DFT results

According to DFT (PBEsol), Na3ScAs2 (space group No. 65) (pressure: 2 GPa) has a density of states within about 0.2 eV of the Fermi level of 0.325 states/eV per atom.
Measurements on BeSO4 (I-4) find a volume of 11.59 Å³/atom (diffraction). At the DFT (PBEsol) level, BeSO4 (space group I-4) shows a volume of 12 Å³/atom.
In the lab, unstrained HgIn (R-3m) shows a volume of 24.12 Å³/atom (diffraction). According to r²SCAN+SOC, HgIn (space group No. 166) ((0001)-plane biaxial strain: +2.4%) has a volume of 26 Å³/atom.
In the lab, InP (zincblende, F-43m) shows a bulk modulus of 71.1 GPa (300 K, derived from measured elastic constants, ultrasonic wave velocity). At the DFT (PBE) level, InP (space group No. 194) shows a bulk modulus of 71 GPa.
At the DFT (PBE) level, ZnSiO3 (space group R32) (-1% biaxial strain in the (0001) plane) shows a calculated smallest direct gap of 3.454 eV.
At the DFT (PBEsol) level, Hf3TiO8 (space group No. 215) shows a lowest optical phonon at the zone centre (negative if imaginary) of 104.6 cm⁻¹, a mean electronic relative permittivity of 5.540, a long-wavelength refractive index (mean over directions) of 2.354 and a birefringence (extraordinary less ordinary index) of 0.000.
In experiments on HfSi2 (Cmcm), the volume is 16.23 Å³/atom (diffraction). According to DFT (LDA), C49 HfSi2 (space group No. 63) has a volume of 16 Å³/atom.
According to PET-MAD-S 1.6 (machine-learned potential), Na6SbBi (space group No. 187) has an elastic constant C44 of 6.12 GPa, a Poisson's ratio (Hill average) of 0.272, a longitudinal speed of sound in a polycrystal of 3.236 km/s, a transverse speed of sound in a polycrystal of 1.811 km/s and an elastic Debye temperature of 193.4 K.